| Compound | Space group | System | Method | Result | measured |
|---|---|---|---|---|---|
| AsGa₂O₈Ta | No. 65 | - | r2SCAN | a-axis lattice constant 6.301 Å; b-axis length 6.522 Å; lattice parameter c 5.947 Å; density 7.111 g/cc; average nearest-neighbor distance ⟨dNN⟩ 1.888 Å; shortest As–X distance (X in the first shell) 1.834 Å | - |
| BrCl₂Cu₂HgI | No. 1 | -0.8% biaxial strain in the (001) plane | HSE06 | a-axis lattice constant 5.848 Å; b-axis length 5.899 Å; lattice parameter c 6.898 Å; density 5.059 g/cc; average nearest-neighbor distance ⟨dNN⟩ 2.439 Å; shortest Cl–X distance (X in the first shell) 2.325 Å | - |
| Cs₂PdS₂ | No. 71 | - | HSE06 | a-axis lattice constant 3.707 Å; b-axis length 7.579 Å; lattice parameter c 10.46 Å; density 4.931 g/cc; average nearest-neighbor distance ⟨dNN⟩ 2.851 Å | - |
| AgHS | No. 39 | +0.75% biaxial strain in the (100) plane | HSE06+D3 | a-axis lattice constant 4.662 Å; b-axis length 7.630 Å; lattice parameter c 6.467 Å; density 4.070 g/cc; average nearest-neighbor distance ⟨dNN⟩ 1.689 Å; shortest Ag–X distance (X in the first shell) 2.370 Å | - |
| HfSi₂TaW₂ | No. 42 | - | r2SCAN | a-axis lattice constant 5.057 Å; b-axis length 8.725 Å; lattice parameter c 8.492 Å; density 13.89 g/cc; average nearest-neighbor distance ⟨dNN⟩ 2.580 Å | - |
| chalcopyrite GeP₂Zn | No. 122 | -0.5% biaxial strain in the (110) plane | r2SCAN | a-axis lattice constant 5.440 Å; lattice parameter c 10.68 Å; density 4.203 g/cc; average nearest-neighbor distance ⟨dNN⟩ 2.332 Å; shortest Zn–X distance (X in the first shell) 2.351 Å; longest Zn bond length in the first coordination shell 2.357 Å | unstrained GeP2Zn (I-42d): a = 5.467 Å; unstrained GeP2Zn (chalcopyrite, I-42d): density 4.04 g/cm³ (298 K) |
| CsCl-type InPd | - | +2.25% uniaxial strain along [111] | r2SCAN | a-axis lattice constant 3.277 Å; density 10.45 g/cc; average nearest-neighbor distance ⟨dNN⟩ 2.819 Å; shortest In–X distance (X in the first shell) 2.819 Å; longest In bond length in the first coordination shell 2.893 Å; mean ε_trans -0.677 % | unstrained InPd (Pm-3m): a = 3.243 Å |
| Ba₂O₃Pd | No. 71 | - | r2SCAN | a-axis lattice constant 3.847 Å; b-axis length 4.101 Å; lattice parameter c 13.31 Å; density 6.784 g/cc; average nearest-neighbor distance ⟨dNN⟩ 2.257 Å; mean bond length at the Ba site for 7-fold coordination 2.768 Å | a = 3.836, b = 4.08, c = 13.335 Å (diffraction, on the paper's own axes) |
| ordered ZnS₀.₅Se₀.₅ | No. 115 | +2.4% biaxial strain in the (001) plane | r2SCAN | a-axis lattice constant 4.004 Å; lattice parameter c 10.72 Å; density 4.673 g/cc; average nearest-neighbor distance ⟨dNN⟩ 2.399 Å; shortest S–X distance (X in the first shell) 2.368 Å; longest S bond length in the first coordination shell 2.369 Å | - |
| BaAuAl2Ge | I4mm | - | r2SCAN | a-axis lattice constant 4.443 Å; lattice parameter c 11.38 Å; density 6.814 g/cc; average nearest-neighbor distance ⟨dNN⟩ 2.758 Å | - |
| Ga₂Te₃ | No. 109 | - | r2SCAN | a-axis lattice constant 7.747 Å; lattice parameter c 11.91 Å; density 4.853 g/cc; average nearest-neighbor distance ⟨dNN⟩ 2.603 Å; shortest Te–X distance (X in the first shell) 2.584 Å; longest Te bond length in the first coordination shell 2.683 Å | Ga2Te3 (sphalerite, F-43m): density 5.75 g/cm³ |
| InN₃ScY | No. 156 | - | r2SCAN | a-axis lattice constant 3.340 Å; lattice parameter c 8.019 Å; density 6.232 g/cc; average nearest-neighbor distance ⟨dNN⟩ 2.323 Å; shortest Sc–X distance (X in the first shell) 2.274 Å; longest Sc bond length in the first coordination shell 2.330 Å | - |